With PBEsol, we obtain for Al4GaInAs6 (C222, #21) a volume of 23.7 Å³/atom.

With HSE06, we obtain for alpha-MnTe (P63/mmc) (+1.6% biaxial strain in the (0001) plane) a largest spin moment on one atom of 4.408 μB. In the lab, unstrained MnTe (P63/mmc) shows an ordered moment of 4.62 μB (single crystal, for Mn, 2 K, single-crystal neutron diffraction).

With r2SCAN+D3(BJ), we obtain for Ga3InSe4 (P3m1, #156) a hole mass (harmonic mean over directions) of 0.288 m_e.

With WC, we obtain for ZnCdMg6O8 (P2/m, #10) ((010) plane strained biaxially by +1.5%) a calculated band gap of 2.55 eV.

Calculations on SnSi2 (C2/m, #12) (-1% [001] uniaxial strain) with PBE yield a density of states within about 0.4 eV of the Fermi level of 0.142 states/eV per atom, an energy relative to the unstrained cell of 0.773 meV/atom and a uniaxial stress, positive in tension of -0.886 GPa.

Calculations on NiRbCl3 (P6_3/mmc, #194) (+2% [0001] uniaxial strain) with LAK yield a largest spin moment on one atom of 1.620 μB. When unstrained NiRbCl3 (P63/mmc) is measured, the ordered moment is 1.3 μB (for Ni, neutron diffraction).

Calculations on Al4P3As (R3m, #160) with PBE+D3(BJ) yield a volume of 20.9 Å³/atom.

Calculations on Ta2NbO6 (P-3m1, #164) ((0001) plane strained biaxially by -1.2%) with PBE yield a volume of 10.3 Å³/atom.

With PBEsol, we obtain for cubic CsPbF3 (Pm-3m) a volume of 22.2 Å³/atom. In experiments on it, the volume is 21.77 Å³/atom (diffraction).

With SevenNet-0 (machine-learned potential), we obtain for RuLa2SbO6 (Fm-3m, #225) a volume of 14.1 Å³/atom.

Calculations on MgHf2O5 (Cmcm) (+1% biaxial strain in the (010) plane, other dimensions held) with PBEsol (remark: doubtful) yield a mean electron mass of 0.47 m_e.

With r2SCAN, we obtain for Zn6AuNi5 (Pmmm, #47) (remark: doubtful: it includes the strain energy of another functional's geometry) an energy of formation of -0.23 eV/atom.

Calculations on TiSi5C5Sn (P3m1, #156) with rev-vdW-DF2 yield a volume of 12.4 Å³/atom.

With PBE, we obtain for Ti3Ru2Al3 (Pmm2) (-1.6% uniaxial strain along [100]) a lattice constant a of 3.126 Å, a lattice constant b of 4.372 Å, a lattice constant c of 8.784 Å, a density of 5.903 g/cm³, a mean distance to the nearest neighbour of 2.619 Å and a shortest distance from Al to its first shell of neighbours of 2.545 Å.

With PET-OMAD-S+D3(BJ) (machine-learned potential), we obtain for Al2SeS (P-6m2, #187) a volume of 21.8 Å³/atom.

With HSE06@PBE, we obtain for MoW3S2Se6 (Pm, #6) a calculated smallest direct gap of 1.620 eV.

Calculations on NbTiBa2O6 (P4/mmm, #123) (-2% [100] uniaxial strain) with PBE yield a density of states at the Fermi level of 0.209 states/eV per atom, an energy relative to the unstrained cell of 4.753 meV/atom and a uniaxial stress, positive in tension of -5.542 GPa.

Calculations on NbAlO4 (Imm2, #44) ((001) plane strained biaxially by +2%) with PBEsol yield an energy relative to the unstrained cell of 4.505 meV/atom and a mean in-plane stress, positive in tension of 2.173 GPa.

Calculations on In2NP (P3m1, #156) with AM05 yield a volume of 20.2 Å³/atom.

With SCAN, we obtain for AlSc3Y3N7 (R3m, #160) a hole mass (harmonic mean over directions) of 0.400 m_e.

With revTPSS, we obtain for rock-salt SnS (Fm-3m) a volume of 24.3 Å³/atom. As measured, it has a volume of 24.39 Å³/atom (diffraction).

With PBE, we obtain for Ta2YLaO8 (P2, #3) ((001) plane strained biaxially by +2.4%) a calculated smallest direct gap of 4.153 eV.

With PBE, we obtain for NbZrBa2O6 (P4/mmm, #123) (-3% [001] uniaxial strain) a density of states within about 0.2 eV of the Fermi level of 0.216 states/eV per atom, an energy relative to the unstrained cell of 11.70 meV/atom and a uniaxial stress, positive in tension of -8.766 GPa.

With PBE, we obtain for Ba2SrTi3O9 (Pmm2) (-1% uniaxial strain along [010]) a lowest optical phonon at the zone centre (negative if imaginary) of -100.6 cm⁻¹.

With PBE, we obtain for Rb2S3 (Cmc2_1, #36) ((100) plane strained biaxially by -0.5%) a longest distance from Rb to its first shell of neighbours of 3.809 Å and a strain normal to the (100) plane of 0.349 %.

Calculations on FeAl2B6 (R-3m) with MACE-MPA-0 (machine-learned potential) yield a volume of 8.2 Å³/atom.

With PBE, we obtain for HfZr2VN4 (Pmm2) an energy of formation of -1.53 eV/atom.

With PET-OMat-S (machine-learned potential), we obtain for NbHf2TiO8 (Cmm2, #35) (remark: without LO-TO splitting) a top optical phonon of 724 cm-1.

With r2SCAN, we obtain for MgVAsO6 (Cm) (-0.75% uniaxial strain along [001]) (remark: doubtful) a mean electron mass of 3.01 m_e.

With LDA, we obtain for GeSi7 (R3m, #160) ((0001) plane strained biaxially by -2%) an energy relative to the unstrained cell of 10.97 meV/atom and a mean in-plane stress, positive in tension of -4.549 GPa.

With PBEsol, we obtain for Al2PbSnO6 (P4/mmm) a volume of 13.6 Å³/atom.

Calculations on Cr4Zn3CdO12 (Im-3, #204) with PBE+U yield a volume of 10.2 Å³/atom.